Computed values

MS-PBEl gives C13H9NSe (P212121) (at 2 GPa) a calculated band gap of 2.47 eV.
PET-OMat-S (machine-learned potential) gives AlB4Sb3As2 (R3m) a formation energy of 0.32 eV/atom.
LDA gives Fe3Sn2Ge (P6/mmm) (120° magnetic order) a calculated band gap of 0.00 eV.
r2SCAN+D3(BJ) predicts that Hf3Ti2Se9Te (P3m1) (uniaxial strain ∥ [11-20]: -4.5%, transverse dimensions constant) has an energy relative to the unstrained cell of 20.55 meV/atom and a uniaxial stress, positive in tension of -6.032 GPa.
PBEsol gives TaRuCoGa (F-43m) a lattice constant a of 6.025 Å, a density of 12.47 g/cm³ and a mean distance to the nearest neighbour of 2.609 Å.
PBEsol gives Ta2Co (I4/mcm) (-0.8% uniaxial strain along [001]) an energy relative to the unstrained cell of 0.972 meV/atom and a uniaxial stress, positive in tension of -2.453 GPa.
rVV10 predicts that PtCu3 (Pm-3m) has a volume of 13.2 Å³/atom.
PBEsol gives KAgHgS2 (C2/m) (biaxially strained by +3% in the (010) plane) a volume of 27.5 Å³/atom.
PBEsol gives Ru4IrCo (P3m1) (-0.8% uniaxial strain along [11-20]) a volume of 13.0 Å³/atom.
rVV10 predicts that ordered IrI2.5Br0.5 (Cm) has a mean electron effective mass of 0.77 m_e.
optPBE-vdW gives Cu2In (Pnma) a density of states within about 0.4 eV of the Fermi level of 0.267 states/eV per atom.
rev-vdW-DF2 gives Bi3SbSeTe5 (R3m) (at 1 GPa) a calculated smallest direct gap of 0.191 eV.
PBEsol+DMFT predicts that NiZn2Al (P63/mmc) has a largest lasting moment of a d shell in the paramagnet of 0.006 μB, a largest instantaneous moment of a d shell of 0.882 μB and a mass enhancement of the quasiparticles of 1.056.
PET-OMat-S (machine-learned potential) predicts that antiperovskite Sc3InN (Pm-3m) has a volume of 17.9 Å³/atom. When it is measured, the volume is 17.60 Å³/atom (diffraction).
PBEsol gives ZrNbGe2 (P-6m2) (at 5 GPa) a density of states within about 0.2 eV of the Fermi level of 0.528 states/eV per atom and a mean Fermi velocity of 5.123 10⁵ m/s.
HSE06+D3 gives C14H18Ag2Cl4N2 (C2/m) (biaxially strained by +1.5% in the (001) plane) a calculated band gap of 1.61 eV.
HSE03 predicts that C4H9NO4S (Pc) has a calculated smallest direct gap of 5.474 eV.
PBEsol predicts that Mg2HgZnS4 (Cm) (biaxially strained by +3% in the (010) plane) has a median energy of the optical transitions of 5.602 eV, an energy relative to the unstrained cell of 12.18 meV/atom and a mean in-plane stress, positive in tension of 3.024 GPa.
rev-vdW-DF2 predicts that C2F6Se (P21/m) has a density of 2.809 g/cm³, a mean distance to the nearest neighbour of 1.508 Å, a lattice constant a of 5.760 Å, a lattice constant b of 7.639 Å, a lattice constant c of 5.907 Å and a β of the conventional cell of 99.18 °.
GAM predicts that La4RhAg2In (R-3m) (remark: doubtful: it includes the strain energy of another functional's geometry) has a formation energy of -0.29 eV/atom.
PET-OMAD-S+D3(BJ) (machine-learned potential) gives C8H6BrN (P-1) a volume of 10.8 Å³/atom. Measurements on C8H6BrN (P-1) find a volume of 12.22 Å³/atom (296 K, diffraction).
WC predicts that BaHgIn (C2/m) (lattice parameters set to BaZnIn values) has a density of states within about 0.2 eV of the Fermi level of 0.640 states/eV per atom.
HSE06+D3 predicts that gray Se has a lattice constant c of 4.900 Å, a density of 4.436 g/cm³, a mean distance to the nearest neighbour of 2.349 Å, a shortest distance from Se to its first shell of neighbours of 2.349 Å and a longest distance from Se to its first shell of neighbours of 2.349 Å. In experiments on it, a = 4.35, c = 4.95 Å (286 K) and the density is 4.79 g/cm³ (metallic, 298 K).
MACE-MPA-0+D3(BJ) (machine-learned potential) gives NOCl (Pnma) (at 2 GPa) a volume of 17.4 Å³/atom.